Q: What does PBEsol+SOC give for PtPdSi2 (Pmc21)?
A: The density of states within about 0.2 eV of the Fermi level is 0.256 states/eV per atom.

Q: What does GGA-PBEsol give for Ti3Mn3InSb (Amm2) (remark: doubtful)?
A: The density of states within about 0.2 eV of the Fermi level is 0.867 states/eV per atom, the spin polarisation near the Fermi level is -14.93 % and the largest spin moment on one atom is 2.432 μB.

Q: What does GGA-PBEsol give for monoclinic PtAgCu₄ (No. 6) (+1% biaxial strain parallel to (001))?
A: The density of states within about 0.2 eV of the Fermi level is 0.290 states/eV per atom, the energy relative to the unstrained cell is 2.169 meV/atom and the mean in-plane stress, positive in tension is 2.933 GPa.

Q: What does WC give for rhombohedral chromium sesquiselenide (No. 148)?
A: The density of states within about 0.2 eV of the Fermi level is 0.100 states/eV per atom and the largest spin moment on one atom is 2.545 μB.
In the lab, Cr2Se3 (R-3) shows an ordered moment of 2.6 μB (for Cr, 6.5 K, quoted from the magnetic structure study of Adachi et al.).

Q: What does GGA-PBE give for tetragonal TaNb₂C₃ (No. 139) (keeping the TaNb₂N₃ lattice)?
A: The density of states within about 0.2 eV of the Fermi level is 0.286 states/eV per atom.

Q: What does LDA give for tetragonal CoCu₂Sn (No. 123)?
A: The density of states within about 0.2 eV of the Fermi level is 0.726 states/eV per atom, the mean Fermi velocity is 3.443 10⁵ m/s and the largest spin moment on one atom is 0.000 μB.

Q: What does MS2 give for tetragonal Tc₂Al (No. 139)?
A: The density of states within about 0.2 eV of the Fermi level is 0.566 states/eV per atom and the mean Fermi velocity is 4.173 10⁵ m/s.

Q: What does r²SCAN give for monoclinic Ni₃In₂Sb₂ (No. 8) ((010) in-plane biaxial strain of +3%, no out-of-plane cell relaxation)?
A: The density of states within about 0.2 eV of the Fermi level is 0.461 states/eV per atom.